Computed values

Compound, Space group, Case, Theory, Remark, Result, experiment
NbSeSBr2, Cm, -, PET-OMAD-S+D3(BJ) (machine-learned potential), -, volume per atom 22.5 Å3/atom, -
Ge₂Sc₂SeTe₄, Cm, -, r2SCAN, -, volume per atom 28.5 Å3/atom, -
Mo4S7Se, Cm, "Cr substituting for Mo (site 1 of 4), 12.5% Cr", r2SCAN+D3(BJ), doubtful, length of lattice vector a 25.39 Å; cell length b 3.171 Å; lattice parameter c 5.490 Å; average of the 6 shortest interatomic distances from the doping site 2.326 Å; relative change in volume per atom -1.118 %, -
Cd2Zn3S4Se, R3m, "(11-20) surface, 6.0 Å film", LDA, -, calculated band gap 2.19 eV, -
Ga₂AlSbAs₂ (010), Imm2, slab thickness = 12.5 Å, PBE, -, surface formation energy 0.55 J/m², -
BaGa₅, P6/mmm, -, r2SCAN, -, "near-Fermi-level density of states (DOS, window half-width ≈ 0.4 eV) 0.415 states/eV per atom", -
InGaO₃, R3̄, "neutral V(O) defect, supercell size: 40 atoms", PBE, -, mean outward relaxation of the nearest neighbours around the defect -0.040 Å; maximum host-atom displacement Δr_max 0.458 Å, -
NaLiNb₂O₆, R3, "H(O) defect (4-fold site), 1-in-24 replacement", PBE, doubtful: it includes the strain energy of another functional's geometry, energy of substitution 4.49 eV, -
W₂Mo₂S₅Se₃, P3m1, "Nb(W) defect (site 1 of 2), 1-in-6 replacement", r2SCAN+rVV10, -, calculated largest gap near EF 0.519 eV; calculated E_LUMO − E_HOMO 0.000 eV, -
HfTiMo₂Si₄, Pm, "neutral Hf(Ti) defect, supercell size: 32 atoms", vdW-DF-cx, "doubtful: the cells may differ in a second way, such as a distortion that only some of them made, so their differences needn't come from the stated change", "near-Fermi-level density of states (DOS, window half-width ≈ 0.4 eV) 0.563 states/eV per atom", -
CdPbSn2Cl8, -, sheet, PBE, -, conduction band minimum below the vacuum level 4.08 eV, -
NaLaCd₄P₄ (100), P2/m, slab thickness = 7.0 Å, LDA, -, calculated band gap 0.88 eV, -
Ta₂O₅, Cmmm, "neutral Cuᵢ defect, +1.5% biaxial strain in the (001) plane, 42-atom supercell", PBE, -, calculated largest gap near EF 1.190 eV; calculated E_LUMO − E_HOMO 0.000 eV, undoped Ta2O5 (phase not stated): band gap 4.2 eV (300 K)
MoW₂N₃, R32, "neutral V(Mo) defect, 24-atom cell, μi = μi(pure element)", PBEsol, -, energy of formation -1.43 eV, -
Al₂B₃N₅, R3m, "Ge(Al) defect (site 2 of 2), 1-in-8 replacement", HSE06+D3(BJ), "doubtful: the pseudopotential, basis or grid may have caused an error", largest atomic spin magnetic moment 0.021 Bohr magnetons, -
NiCu₂, -, "film with its surfaces parallel to the (010) planes, roughly 7 Å in thickness, outermost Cu sites occupied by Ag", PBEsol, -, work function 4.83 eV, -
Hg₂Zn₄S₅Se, Cm, "neutral V(Zn) defect (site 1 of 4), supercell size: 36 atoms", PBEsol, -, calculated E_LUMO − E_HOMO 0.000 eV, -
ordered As₂S₁.₅Se₁.₅, Cm, -, LDA, -, CBM effective mass 0.16 m_0, -
t-HfO₂ (100), -, slab thickness = 8.9 Å, r2SCAN, -, ionization energy 5.33 eV, -
CdTe, -, "film with its surfaces parallel to the (101̄0) planes, roughly 12 Å in thickness, outermost Te sites occupied by Se", LDA, -, ionization energy 5.72 eV, -
MgZn₄CdO₆, C2, -, PBEsol, -, directional harmonic mean hole mass ⟨1/mh*⟩⁻¹ 0.420 m_0; enthalpy of mixing ΔH_mix from the C2 end members MgZn₅O₆ and MgCd₅O₆ 8.897 meV atom⁻¹, -
In₃P₂As (100), I4/mmm, slab thickness = 5.9 Å, LDA, doubtful: it includes the strain energy of another functional's geometry, surface formation energy 0.90 J/m², -
In₃Ga₂As₄Sb (100), Imm2, slab thickness = 6.4 Å, PBEsol, -, surface formation energy 0.58 J/m², -
InN, -, "C(N) defect, doped with 25% carbon", PBEsol, doubtful, total spin magnetic moment of the cell 0.122 Bohr magnetons; largest atomic spin magnetic moment 0.047 Bohr magnetons, -
ZrSnS2Se2, P3m1, -, HSE06, -, calculated largest gap near EF 1.290 eV; calculated E_LUMO − E_HOMO 1.290 eV, -
ZnO (101̄0), -, slab thickness = 14.2 Å, PBEsol, -, conduction band minimum below the vacuum level 4.74 eV, electron affinity 4.6 eV ((10-10) face)
HfNbCN, R3m, "neutral V(Hf) defect, supercell size: 28 atoms", LDA, -, "near-Fermi-level density of states (DOS, window half-width ≈ 0.4 eV) 0.259 states/eV per atom", -
ordered In₀.₄Ga₀.₆P, Cm, "Pb(Ga) defect (site 3 of 3), doped with 16.7% lead", PBE, -, calculated largest gap near EF 0.330 eV; calculated E_LUMO − E_HOMO 0.000 eV, "In0.4Ga0.6P (alloy, F-43m): band gap 1.85 eV (approximate; 30-35 nm film made by In ion implantation of GaP(111) and annealing)"
Nb₃CN₂, P6̄m2, "neutral N(C) defect, supercell size: 24 atoms", r2SCAN, -, mean outward relaxation of the nearest neighbours around the defect 0.005 Å; maximum host-atom displacement Δr_max 0.012 Å, -
GeSi₂O₆, C2, "Bi(Ge) defect, 1-in-4 replacement", MACE-MPA-0 (machine-learned potential), -, energy of substitution 3.20 eV, -
β-Si₃N₄, -, "C(N) defect (site 1 of 2), 1-in-16 replacement", PBE, -, length of lattice vector a 7.678 Å; lattice parameter c 2.943 Å; average of the 3 shortest interatomic distances from the doping site 1.811 Å; relative change in volume per atom 1.322 %, -
PdZnAl₄, R3̄m, -, WC, -, "near-Fermi-level density of states (DOS, window half-width ≈ 0.4 eV) 0.302 states/eV per atom", -